formula & symmetry & system & measured & method & remark & result \\
\hline
NaLiTe & P4/nmm & - & - & a learned potential, Reuss's bound at 300 K, on a structure that the potential relaxed and DFT didn't & - & Reuss-averaged bulk modulus B_R at 300 K (ML potential) 24.6 GPa \\
Cu2SiS3 & Imm2 & temperature: 600, doping: 20 & - & a relaxation time of 10 fs in r2SCAN with spin-orbit coupling & - & doping-optimized n-type power factor at 600 K for a 10 fs scattering time 30.9 μW/(cm K²); peak thermoelectric power factor (PF) for holes at 600 K with a constant relaxation time of 10 fs 21.0 μW/(cm K²) \\
manganese(III) bromide (MnBr3) & P-1 & - & - & r2SCAN+rVV10 & - & magnetic moment 0.00 Bohr magnetons per atom \\
chalcopyrite ZnSnAs2 & I-42d & - & - & r2SCAN, of the electrons alone, at long wavelengths & - & linear birefringence 0.001; index of refraction (n) 3.690 \\
LiNiAl2 & Fm-3m & - & - & DFT-r2SCAN & - & electrical resistivity at 300 K 4.9 μΩ-cm \\
TcIrB4 & Pmma & - & - & r2SCAN+rVV10 & - & crystallographic density D_x 10.19 g/cc; signed distance to the hull of all other phases (positive above) 13 meV/atom; E_coh per atom 6.88 eV/atom; DOS at the Fermi level 0.29 per eV per atom \\
CsAl2S3Br & C2 & - & - & DFT-HSE06 & - & computed min. direct gap 4.82 eV \\
ScIn & P4/mmm & - & - & DFT-r2SCAN & - & magnetic moment 0.00 Bohr magnetons per atom \\
Li2Ge3ON4 & Cm & gap: HSE06, wavelength: 589, thickness: 500 & - & an independent-particle absorption spectrum (r2SCAN, shifted to HSE06's gap) & - & computed absorption onset relative to the band gap 0.28 eV; index of refraction at 589 nm 2.11; Δn at 589 nm 0.037 \\
chalcopyrite ZnGeP2 & I-42d & - & highest zone-centre phonon 399 cm⁻¹ (optical phonon spectroscopy) & r2SCAN+rVV10 & without LO-TO splitting & top zone-centre optical mode 398 cm-1 \\
GeSiCl4 & Amm2 & - & - & r2SCAN+rVV10 & - & crystallographic density D_x 2.26 g/cc; signed distance to the hull of all other phases (positive above) 206 meV/atom; E_coh per atom 3.40 eV/atom \\
demicheleite-(Cl) (BiSCl) & Pnma & - & band gap 1.89 eV (SbSI type) & r2SCAN+rVV10 & - & computed min. direct gap 2.19 eV \\